formula; symmetry; case; functional; result; experiment
MnHPO4; Cm; -; r2SCAN+U; "largest atomic moment 4.25 μB; magnetisation 0.00 T; lead of parallel spins over the best other order -76 meV per magnetic atom"; -
cubic K2TeCl6; Fm-3m; -; r2SCAN+rVV10; "density 2.75 g/cm³; energy above competing phases 15 meV/atom; cohesive energy 2.87 eV/atom"; K2TeCl6 (phase not stated): density 2.645 g/cm³
F₂O₄STh; No. 85; -; r²SCAN; volume 14.9 Å³/atom; -
Ba₂FeO₄; No. 14; u: 10.0, double counting: following, kelvin: 600; PBEsol+DMFT at 600 K with U = 10 eV, paramagnetic; "paramagnet's gap by DMFT 0.9 eV; paramagnet's largest lasting local moment along one axis by DMFT 3.8 μB; largest instantaneous local moment along one axis by DMFT 3.90 μB"; -
Ba₄LaSbTe₄; No. 160; temperature: 300; Boltzmann equation in PET-MAD (on a structure that the potential relaxed and DFT didn't); "mean lattice thermal conductivity at 300 K by the Boltzmann equation in a learned potential 3.60 W/(m K); mean lattice thermal conductivity with one isotope of each element at 300 K by the Boltzmann equation in a learned potential 3.60 W/(m K); mean width of the phonons, as a share of their frequency, at 300 K by the Boltzmann equation in a learned potential 1.1 %; free path beyond which half of the heat is carried at 300 K by the Boltzmann equation in a learned potential 23.9 nm"; -
HLaO₂; No. 140; -; r2SCAN+rVV10; "density 6.27 g/cm³; energy above competing phases 220 meV/atom; cohesive energy 5.67 eV/atom"; HLaO2 (monoclinic, P21/m): density 5360 kg/m³
BaMg₂O₆Te; No. 163; -; r²SCAN; net magnetic moment 0.00 μB/atom; -
MnNaO₄Tl; No. 164; -; r²SCAN; volume 14.8 Å³/atom; -
BTa₂; No. 87; spin-restricted; GGA-PBE; formation energy -0.54 eV/atom; -
ReV; No. 221; -; GGA-PBE; net magnetic moment 0.00 μB/atom; -
Ba₂Cu₂Se₄Zn; No. 70; -; HSE; computed least direct gap 1.59 eV; -
Br₆Fe₂V; No. 10; -; r2SCAN+rVV10; formation energy -0.85 eV/atom; -
B₂BaHfO₆; No. 167; -; HSE; volume 13.1 Å³/atom; B2BaHfO6 (R3c): volume 13.00 Å³/atom (295 K, diffraction)
S₃SnTi; No. 62; -; PBEsol, Reuss's bound at 300 K; Reuss bulk modulus at 300 K by PBEsol 30 GPa; -
PtSSb; No. 198; -; r²SCAN; formation energy -0.46 eV/atom; -
Mg2BiI; P-3m1; -; r2SCAN+rVV10; formation energy -0.60 eV/atom; -
AgF₅Mn; No. 2; -; r2SCAN+U; "density 4.42 g/cm³; states at Fermi level 0.21 per eV per atom"; -
As₃K₇; No. 166; -; HSE; computed band gap 0.32 eV; -
B₂P₆S₁₂; No. 2; -; r2SCAN+D4; density 2.16 g/cm³; -
InIrLi₂; No. 216; -; GGA-PBE; volume 15.7 Å³/atom; InIrLi2 (Fm-3m): volume 17.01 Å³/atom (diffraction)
CoIO₃Rb₃; No. 176; -; r2SCAN+U+rVV10; volume 25.1 Å³/atom; -
Pb2Bi2S5; P-3m1; -; r2SCAN+rVV10; net magnetic moment 0.00 μB/atom; -
BaRhTe; No. 194; -; GGA-PBE; "density 6.99 g/cm³; energy above competing phases 312 meV/atom; cohesive energy 4.24 eV/atom; states at Fermi level 1.01 per eV per atom"; -
H₄O₄Si; No. 88; -; r2SCAN+rVV10; formation energy -1.67 eV/atom; H4O4Si (phase not stated): formation enthalpy -1481.1 kJ/mol (298 K)